MoTaCN (P3m1) was studied in PBEsol, where its theoretical density equals 12.26 g/cm3, its average nearest-neighbour interatomic distance equals 2.163 Å, its a equals 2.937 Å, its unit-cell parameter c equals 5.490 Å and its average of the 6 shortest interatomic distances from the Mo site equals 2.155 Å. zinc-blende GaAs (F-43m) (-4.5% biaxial strain in the (111) plane, other dimensions held) was studied in r2SCANh, where its theoretical band-gap energy equals 1.70 eV. Experimentally, unstrained GaAs (zincblende, F-43m) has a band gap of 1.42 eV (300 K, spectroscopic ellipsometry). Within PBE, bct elemental tin (I4/mmm) is found to have a density of states N(E) averaged over approximately E_F ± 0.2 eV of 0.548 states/eV per atom, an average band velocity magnitude at E_F of 14.90 10⁵ m/s, an isotropically averaged Drude plasma energy of 10.97 eV, a ħω_p,ab of 11.14 eV, an unscreened plasma frequency along c of 10.61 eV and a bulk resistivity × MFP, directional mean of 6.285 10⁻¹⁶ Ω m². Within GFN1-xTB (tight binding), SiC (P-6m2) is found to have an atomic volume of 9.8 A^3/atom. Experiment gives SiC (51-layer polytype, R3m) a volume of 10.34 Å³/atom (diffraction). rock-salt PbSe (Fm-3m) was studied in PBEsol, where its Poisson's ratio (Hill) equals 0.264, its longitudinal wave speed c_L in a polycrystal equals 3.350 km/s, its transverse sound velocity v_t of the polycrystalline aggregate equals 1.897 km/s and its θ_D from elastic constants equals 205.8 K. When it is measured, the Poisson's ratio is 0.29 (300 K, ultrasonic pulse-echo), the longitudinal speed of sound is 3220 m/s (NaCl type), the transverse speed of sound is 1760 m/s (NaCl type) and the Debye temperature is 156 K (0 K). Within LDA, SrAlSiH (P3m1) is found to have an electron band mass of 0.24 m_e. PbFCl-type BaFI was studied in LDA, where its atomic volume equals 26.7 A^3/atom. As measured, it has a volume of 28.74 Å³/atom (diffraction). Within PBEsol, Cr3Ga (Pm-3n) is found to have a density of states N(E) averaged over approximately E_F ± 0.2 eV of 0.678 states/eV per atom, a G_Hill of 130.9 GPa, a VRH Young's modulus of 332.5 GPa, an elastic stiffness c11 of 452.4 GPa, an elastic stiffness c12 of 134.9 GPa and an elastic stiffness c44 of 115.1 GPa. Ba2TeSe (P4/mmm) was studied in PBEsol, where its transverse sound velocity v_t of the polycrystalline aggregate equals 1.966 km/s and its θ_D from elastic constants equals 192.5 K. Within PET-OMAD-S (machine-learned potential), Al3InSb4 (P-43m) is found to have a heat of formation of -0.10 eV/atom. Within PET-OMAD-S (machine-learned potential), HfNi2Si2 (I4/mmm) is found to have a bulk modulus B_0 of 176 GPa. Within PBE, layered LiCoO2 (R-3m) is found to have an atomic volume of 8.3 A^3/atom. When it is measured, the volume is 8.06 Å³/atom (diffraction).